When orthorhombic BaCO3 [Pnma, no. 62] is calculated with r²SCAN, the EFG Vzz (Ba) is 3.05 ×10²¹ V/m², the electric field gradient asymmetry η at the barium nucleus is 0.37, the modulus of the barium nuclear quadrupole coupling e²Qq/h is 17.4 MHz, the position of the highest-frequency peak in the barium NQR spectrum is 8.91 MHz, the EFG Vzz (C) is 3.07 ×10²¹ V/m² and the electric field gradient asymmetry η at the carbon nucleus is 0.01. As measured, it has a field gradient asymmetry of 0.33 (for Ba, by nuclear magnetic resonance) and a quadrupole coupling of 17.4 MHz (for Ba, for ¹³⁷Ba, by nuclear magnetic resonance).

When YZr3C2S2 [P3m1, no. 156] is calculated with r²SCAN, the first-neighbor distance r(Zr–C) is 2.32 Å, the first-neighbor distance r(Y–C) is 2.47 Å and the first-neighbor distance r(Zr–S) is 2.68 Å.

We ran r²SCAN on the 193Ir Mössbauer spectrum of La3Ir2Al4 [C2/m] and found that its Ir isomer shift relative to Ir metal is 0.94 mm/s.

When C40H24CuN6O6 [P-1, no. 2] is calculated with r²SCAN+rVV10, the EFG Vzz (Cu) is -7.63 ×10²¹ V/m², the electric field gradient asymmetry η at the copper nucleus is 0.10, the modulus of the copper nuclear quadrupole coupling e²Qq/h is 40.6 MHz and the position of the highest-frequency peak in the copper NQR spectrum is 20.3 MHz.

We ran r²SCAN on Rb4RuO4 [C2/m, no. 12] and found that its calculated Eg (direct) is 0.78 eV.

We ran r²SCAN on V6PdSn [Pm-3, no. 200] and found that its partial DOS of V 3d states at EF per eV and V atom is 1.31, its partial DOS of Pd 4d states at EF per eV and Pd atom is 0.46, its partial DOS of Sn 5s states at EF per eV and Sn atom is 0.020 and its partial DOS of Sn 5p states at EF per eV and Sn atom is 0.21.

We ran r²SCAN on MnGaAm3S7 [P63, no. 173] and found that its volume magnetization μ0M is 0.80 T and its Fermi-level spin polarization is 99 %.

When Na3In3GeI8 [R-3m, no. 166] is calculated with r²SCAN+rVV10, the EFG Vzz (Na) is 0.133 ×10²¹ V/m², the electric field gradient asymmetry η at the sodium nucleus is 0.63, the modulus of the sodium nuclear quadrupole coupling e²Qq/h is 0.335 MHz, the position of the highest-frequency peak in the sodium NQR spectrum is 0.178 MHz, the EFG Vzz (In) is -1.91 ×10²¹ V/m² and the electric field gradient asymmetry η at the indium nucleus is 0.66.